Simulation summary

Task: estimate the AM05 result for CFeV in P3m1 (at 8 GPa).
Answer: magnetic moment 0.2 μ_B/atom

Measurements on BrF4K (I4/mcm) find a formation enthalpy of -967.4 kJ/mol (quoted from Shagalov's 2010 dissertation).
Q: What does r²SCAN give for BrF4K in I4/mcm?
A: The ΔEf is -1.8 eV per atom.